Within HSE06, Na<sub>2</sub>LaCeF<sub>8</sub> (I-4m2, #119) is found to have a computed direct gap E<sub>g</sub>^dir of 4.70 eV.
Within HSE06, Rb3LaCe2Se6 (C2/m) is found to have a computed direct gap E<sub>g</sub>^dir of 3.24 eV.
PbAt<sub>2</sub> (R-3m, #166) was studied in HSE06, where its computed direct gap E<sub>g</sub>^dir equals 2.11 eV, its computed E<sub>g</sub>^SOC equals 0.76 eV and its computed smallest direct gap including spin–orbit coupling (SOC) equals 0.76 eV.
Within r2SCAN, GdK2RbF6 (C2/m) is found to have a computed direct gap E<sub>g</sub>^dir of 6.03 eV.
AcZnI (P-3m1) was studied in HSE06, where its computed direct gap E<sub>g</sub>^dir equals 0.36 eV.
Cm<sub>2</sub>GeMoO<sub>8</sub> (I-4, #82) was studied in HSE06, where its computed direct gap E<sub>g</sub>^dir equals 3.78 eV and its computed E<sub>g</sub>^SOC equals 3.13 eV.
Within HSE06, TlBi<sub>3</sub>O<sub>4</sub>Cl<sub>2</sub> (Amm2, #38) is found to have a computed direct gap E<sub>g</sub>^dir of 2.78 eV, a computed E<sub>g</sub>^SOC of 2.12 eV and a computed smallest direct gap including spin–orbit coupling (SOC) of 2.50 eV.
Within HSE06, Cu2P8Se3Br2 (Pbcm) is found to have a computed direct gap E<sub>g</sub>^dir of 2.28 eV and a computed E<sub>g</sub>^SOC of 2.19 eV.
C<sub>28</sub>H<sub>29</sub>ClCuN<sub>3</sub>O<sub>4</sub> (P1, #1) was studied in HSE06, where its computed direct gap E<sub>g</sub>^dir equals 3.60 eV and its computed E<sub>g</sub>^SOC equals 3.59 eV.
Within r2SCAN+U, CrP<sub>2</sub>O<sub>7</sub> (P-1, #2) is found to have a computed direct gap E<sub>g</sub>^dir of 2.95 eV.
C<sub>6</sub>H<sub>18</sub>Cl<sub>2</sub>CoN<sub>18</sub>O<sub>4</sub> (P1, #1) was studied in HSE06, where its computed direct gap E<sub>g</sub>^dir equals 4.15 eV.
Within HSE06, K<sub>2</sub>YPuO<sub>6</sub> (Fm-3m, #225) is found to have a computed direct gap E<sub>g</sub>^dir of 3.19 eV.
Sr3Cu3(PO4)4 (C2/c) was studied in HSE06, where its computed direct gap E<sub>g</sub>^dir equals 3.57 eV.
Na2SrAg2Sb2 (R-3m) was studied in HSE06, where its computed direct gap E<sub>g</sub>^dir equals 0.67 eV, its computed E<sub>g</sub>^SOC equals 0.21 eV and its computed smallest direct gap including spin–orbit coupling (SOC) equals 0.50 eV.
Within HSE06, CsRa<sub>2</sub>BiO<sub>5</sub> (Immm, #71) is found to have a computed direct gap E<sub>g</sub>^dir of 2.68 eV, a computed E<sub>g</sub>^SOC of 2.56 eV and a computed smallest direct gap including spin–orbit coupling (SOC) of 2.66 eV.
Within HSE06, RbLiMgBr<sub>4</sub> (P2<sub>1</sub>/m, #11) is found to have a computed direct gap E<sub>g</sub>^dir of 5.15 eV and a computed E<sub>g</sub>^SOC of 5.08 eV.
Within HSE06, NbOCl<sub>3</sub> (P-42<sub>1</sub>m, #113) is found to have a computed direct gap E<sub>g</sub>^dir of 4.14 eV and a computed E<sub>g</sub>^SOC of 4.05 eV.
Within r2SCAN+U, Rb2Mg3NpF12 (R-3m) is found to have a computed direct gap E<sub>g</sub>^dir of 2.52 eV and a computed E<sub>g</sub>^SOC of 2.24 eV.
zircon-type HoPO<sub>4</sub> was studied in HSE06 (remark: 4f levels left out), where its computed direct gap E<sub>g</sub>^dir equals 8.06 eV.
Within HSE06, C<sub>2</sub>H<sub>8</sub>Cl<sub>5</sub>Hg<sub>2</sub>N (P2<sub>1</sub>/c, #14) is found to have a computed direct gap E<sub>g</sub>^dir of 3.82 eV, a computed E<sub>g</sub>^SOC of 3.75 eV and a computed smallest direct gap including spin–orbit coupling (SOC) of 3.79 eV.
Experimentally, SiO2 (P42/mnm) has an optical gap of 8.75 eV (single crystal, 290 K, optical absorption threshold). Within r2SCAN, SiO<sub>2</sub> (I-4, #82) is found to have a computed direct gap E<sub>g</sub>^dir of 6.46 eV.
AgHg<sub>2</sub>InBr<sub>4</sub> (P1, #1) was studied in HSE06, where its computed direct gap E<sub>g</sub>^dir equals 1.51 eV, its computed E<sub>g</sub>^SOC equals 1.42 eV and its computed smallest direct gap including spin–orbit coupling (SOC) equals 1.46 eV.
Within HSE06, K<sub>2</sub>Be<sub>2</sub>SnF<sub>8</sub> (R-3m, #166) is found to have a computed direct gap E<sub>g</sub>^dir of 6.03 eV, a computed E<sub>g</sub>^SOC of 5.88 eV and a computed smallest direct gap including spin–orbit coupling (SOC) of 5.96 eV.
Rb<sub>4</sub>At<sub>3</sub>Br (Cmmm, #65) was studied in HSE06, where its computed direct gap E<sub>g</sub>^dir equals 3.97 eV, its computed E<sub>g</sub>^SOC equals 3.12 eV and its computed smallest direct gap including spin–orbit coupling (SOC) equals 3.12 eV.